First-principles data

- rhombohedral Y4GaSb (R-3m): PET-MAD-S 1.6 (machine-learned potential) bulk modulus K 54 GPa
- hexagonal gallium(III) phosphide (GaP) (P63mc), fixed GaAs cell: PBE lowest q = 0 optical phonon frequency ν_opt (minus sign if imaginary) 83.22 cm-1
- cubic NiCu (Pm-3m): MEAM (force field) ΔE (vs. P4/mmm phase) 134.6 meV per atom
- YNbO4 (P-4m2): PBEsol (remark: without LO-TO splitting) top zone-centre optical mode 648 cm-1 [experimental value: YNbO4 (M fergusonite (monoclinic), C2/c): highest zone-centre phonon = 815 cm⁻¹ (powder, Raman-active modes only, Raman spectroscopy)]
- Na2Li2OSe (R3m), at 6 GPa: PBE+D3(BJ) calculated Eg^dir 1.966 eV
- hexagonal Mg2CrGaO5 (P63/mmc): PBE+U magnetization M 0.33 μ_B/atom
- InAlN2 (Pmn21), at 3 GPa: PBE calculated Eg^dir 1.047 eV [experimental value: Al0.5In0.5N (alloy, wurtzite, P63mc): optical gap = 2.56 eV (film, sputtered on sapphire, degenerate n-type 10^20-10^21 cm-3, Burstein-Moss shifted)]
- CrB4 (Pnnm): PBE density 4.302 g/cm³, avg. NN distance rNN 1.794 Å, cell parameter a 4.720 Å, cell parameter along the b axis 5.469 Å, unit-cell edge length c 2.848 Å, average of the 12 shortest interatomic distances from the Cr site 2.172 Å [experimental value: density = 4.25 g/cm³ (theoretical density), a = 4.747, b = 5.48, c = 2.868 Å (single crystal, single-crystal X-ray diffraction, on the paper's own axes)]
- hexagonal Hf3Ni (P63/mmc), at a pressure of 5 GPa: PBE mean density of states in a window of roughly ±0.2 eV centred on EF 1.053 states/eV per atom
- CuPt-ordered InAs0.5Sb0.5 (R3m), +1.6% isotropic strain within the (11-20) plane: PBEsol E_strain 4.432 meV per atom, ⟨σ∥⟩ (tension positive) 1.415 GPa
- wurtzite aluminum arsenide: PBE V/N 23.5 A^3/atom [experimental value: AlAs (F-43m): volume = 22.67 Å³/atom (diffraction)]
- ruthenium metal (Ru): PW91 lowest q = 0 optical phonon frequency ν_opt (minus sign if imaginary) 189.4 cm-1
- hexagonal ordered W0.5Mo0.5N (P63/mmc), -1.5% isotropic strain within the (0001) plane: PBE calculated band-gap energy 0.00 eV
- IrSn2 (Fm-3m), at 4 GPa: optB88-vdW calculated band-gap energy 0.00 eV [experimental value: IrSn2 (Fm-3m) at ambient pressure: band gap = 0 eV (a metal, no gap)]
- tetragonal CaSnO2S (P4/mmm), fixed CaTiO2S cell: PBE avg. NN distance rNN 2.213 Å, average of the 4 shortest interatomic distances from the Sn site 1.945 Å
- Rh (Fm-3m), at 6 GPa: PBEsol cell parameter a 3.755 Å, density 12.91 g/cm³, avg. NN distance rNN 2.655 Å, min. Rh–1NN distance 2.655 Å, maximum distance from Rh to its first-shell neighbors 2.655 Å, (V − V0)/V0 -1.916 % [experimental value: Rh (cubic, Fm-3m) at ambient pressure: density = 12.5 g/cm³; Rh (fcc, Fm-3m) at ambient pressure: a = 3.8 Å (298 K)]
- orthorhombic ordered Sn0.5Si0.5O2 (Cmmm), -2% isotropic strain within the (001) plane: SCAN calculated band-gap energy 3.32 eV
- hexagonal Zn2InGaO5 (P63/mmc), +3% isotropic strain within the (0001) plane: PBE cell parameter a 3.451 Å, unit-cell edge length c 22.10 Å, density 5.759 g/cm³, avg. NN distance rNN 2.006 Å, min. Zn–1NN distance 1.984 Å, maximum distance from Zn to its first-shell neighbors 2.064 Å [experimental value: unstrained Zn2InGaO5 ((1,2)-type, P63/mmc): a = 3.292, c = 22.52 Å]
- trigonal TaPb2CGe2 (P3m1), at a pressure of 0.5 GPa: PBE mean density of states in a window of roughly ±0.2 eV centred on EF 0.460 states/eV per atom
- tetragonal CoCu2 (I4/mmm), -1% isotropic strain within the (110) plane: r²SCAN magnetization M 0.58 μ_B/atom
- LuYAl2O6 (I-42m): SevenNet-l3i5 (machine-learned potential) heat of formation -3.27 eV/atom
- trigonal InScNP (P3m1), +0.75% isotropic strain within the (0001) plane: PBE (remark: without LO-TO splitting) top zone-centre optical mode 458 cm-1
- monoclinic InGa3PAs3 (Pm), -1.5% axial strain in the [010] direction: PBE0@PBE calculated Eg^dir 1.587 eV
- tetragonal Ag2FBr (P4/nmm): PBE+D3 (remark: doubtful: the cell is unstable against strain in DFT) bulk modulus K 44 GPa
- trigonal Sc2InGaSe6 (P-3m1): AM05 (remark: without LO-TO splitting) top zone-centre optical mode 319 cm-1
- erniggliite (Tl2As2SnS6), -1.2% isotropic strain within the (0001) plane: r²SCAN V/N 25.6 A^3/atom [experimental value: unstrained Tl2As2SnS6 (P-3): volume = 25.17 Å³/atom (diffraction)]
- orthorhombic PtCoGeSi (Pmc21), -4.5% strain along the [100] axis, no transverse cell relaxation: AM05 calculated band-gap energy 0.00 eV
- bayerite H3AlO3 (P21/c), -1% biaxial strain in the (100) plane: PBE+D3(BJ) V/N 7.1 A^3/atom
- rhombohedral ordered Cd0.4Zn0.6S (R3m), -2% isotropic strain within the (11-20) plane: mBJ calculated band-gap energy 2.99 eV
- γ-cuprous bromide (F-43m), +1% isotropic strain within the (001) plane: PET-OMAD-S (machine-learned potential) (remark: without LO-TO splitting) top zone-centre optical mode 142 cm-1 [experimental value: unstrained CuBr (F-43m): highest zone-centre phonon = 135 cm⁻¹ (77 K, inelastic neutron scattering)]
- rhombohedral IGZO (InGaZnO4) (R3m), ε_biax = +1.5% in the (0001) plane, all other strains zero: PBE avg. NN distance rNN 2.027 Å, min. In–1NN distance 2.237 Å, maximum distance from In to its first-shell neighbors 2.243 Å
- monoclinic ordered Hf0.5Zr0.5O2 (Pc), +1% isotropic strain within the (001) plane: PBEsol cell parameter a 5.098 Å, cell parameter along the b axis 5.077 Å, unit-cell edge length c 5.194 Å, density 8.244 g/cm³, avg. NN distance rNN 2.070 Å, min. O–1NN distance 2.041 Å